## Hg7Al2Cl8 (P-1)
r2SCAN+D4 results
calculated smallest valence-to-conduction band separation at the same k-point: 0.92 eV

## NaBaZn3As3 (P4/nmm)
r²SCAN results
calculated smallest valence-to-conduction band separation at the same k-point: 0.29 eV

## ThSb (Fm-3m)
r2SCAN+rVV10 results
calculated energy gap: 0.00 eV

## EuNb2Si2C (P4/mmm)
r²SCAN results
ΔHf: -0.56 eV per atom

## MgAl2SiN4 (I-4)
HSE06 results
calculated energy gap: 4.46 eV

## Sr2LuTaO6 (C2/m)
r²SCAN results
ΔHf: -3.48 eV per atom

## HoGaAl (P-6m2)
r²SCAN results
remark: 4f moments left out
net spin moment: 0.00 μB/atom

## LiBaN (I4/mmm)
r2SCAN+rVV10 results
D_calc: 4.24 g cm⁻³
energy above the lowest-energy combination of other phases: 250 meV/atom
crystal binding energy relative to isolated atoms: 3.21 eV per atom
density of states at the Fermi energy: 0.56 per eV per atom

## Na2LaBiS4 (I-4m2)
HSE06 results
calculated smallest valence-to-conduction band separation at the same k-point: 1.43 eV

## YFe2O4 (P2/c)
r²SCAN results
calculated energy gap: 1.18 eV

## Y2ScH3Te3 (P6_3/mmc)
r2SCAN+rVV10 results
modulus of rigidity: 57 GPa
elastic modulus: 137 GPa

## PbO (Ibam)
r2SCAN+rVV10 results
modulus of rigidity: 15 GPa
elastic modulus: 38 GPa

## KNiAlF6 (Imma)
r2SCAN+U results
D_calc: 3.25 g cm⁻³
energy above the lowest-energy combination of other phases: 6 meV/atom

## LiHgO (I4/mmm)
r²SCAN results
net spin moment: 0.00 μB/atom

## Rb2KVF6 (P2_1/c)
r2SCAN+U results
remark: the magnetic order is undecided
maximum on-site magnetic moment: 1.54 μB
magnetization: 0.13 T
energy change from FM to the most stable non-FM ordering: 0.0 meV per magnetic atom

## HgIBr (Cmc21)
r2SCAN+rVV10 results
D_calc: 6.32 g cm⁻³
energy above the lowest-energy combination of other phases: 6 meV/atom
crystal binding energy relative to isolated atoms: 1.66 eV per atom

## Hg2PdI6 (P-1)
vdW-DF3-opt2 results
net spin moment: 0.00 μB/atom

## Ba2AgTaO6 (I4/mmm)
r²SCAN results
D_calc: 7.68 g cm⁻³
energy above the lowest-energy combination of other phases: 70 meV/atom
crystal binding energy relative to isolated atoms: 5.64 eV per atom
density of states at the Fermi energy: 0.25 per eV per atom

## Tl3ScF6 (Cc)
HSE06 results
calculated smallest valence-to-conduction band separation at the same k-point: 4.74 eV

## CuFe2O2Cl4 (P4_2/m)
r2SCAN+rVV10 results
D_calc: 2.99 g cm⁻³
energy above the lowest-energy combination of other phases: 39 meV/atom
crystal binding energy relative to isolated atoms: 3.98 eV per atom

## Zr2Pt3Ga2 (P6_3/mmc)
PBE results
mean atomic volume: 17.6 Å³ per atom

## Sr2HfGeO6 (C2/m)
HSE06+D3 results
mean atomic volume: 12.0 Å³ per atom

## aluminium phosphide (R3m)
r²SCAN results
mean atomic volume: 20.6 Å³ per atom

## Li2VSb (I4/mmm)
PBE results
D_calc: 4.53 g cm⁻³
energy above the lowest-energy combination of other phases: 480 meV/atom
crystal binding energy relative to isolated atoms: 2.84 eV per atom
density of states at the Fermi energy: 0.34 per eV per atom

## calcium selenogallate (Cc)
r2SCAN+D3 results
mean atomic volume: 25.2 Å³ per atom
expt.: CaGa2Se4 (Fddd): volume 25.00 Å³/atom (diffraction)

## Pt7Ga3 (C2/m)
PBE results
ΔHf: -0.48 eV per atom

## sodium pentazolate (Pmn2_1)
HSE06 results
net spin moment: 0.00 μB/atom

## NaZnP (P4/nmm)
DD-RSH-CAM with spin-orbit coupling results
calculated energy gap: 2.19 eV

## VO2(M1) (P21/c)
r2SCAN+U+rVV10 fit to orders, mean field results
TC^MFA (total-energy mapping): 107 K

## manganese diiodide (Pbcn)
r2SCAN+U+rVV10 results
net spin moment: 0.00 μB/atom

## Co2ZnAl4 (C2/m)
r²SCAN results
net spin moment: 0.05 μB/atom

## LuCoGa5 (P4/mmm)
PBE results
net spin moment: 0.00 μB/atom